First-principles data

ordered Mg0.5Zn0.5Te, film, in (110) orientation,, with a thickness of about 11 Å | r2SCAN | computed Eg^dir: 2.656 eV
ordered Sn0.5Ge0.5Se (P21/c), freestanding sheet, 2-layer | HISS | computed Eg^dir: 2.030 eV | hole effective mass (harmonic mean over directions): 0.272 mₑ
strontium calcium mercury arsenide (SrCaHgAs2) (Cmc21), (100) slab, thickness t = 8.7 Å | PBEsol | computed Eg^dir: 0.579 eV
LaN2OTa (Pmc21), (010) slab, thickness t = 11.3 Å | HISS | computed Eg^dir: 3.281 eV [experimental value: bulk LaN2OTa (alloy, Imma): band gap 2.0 eV (optical measurement)]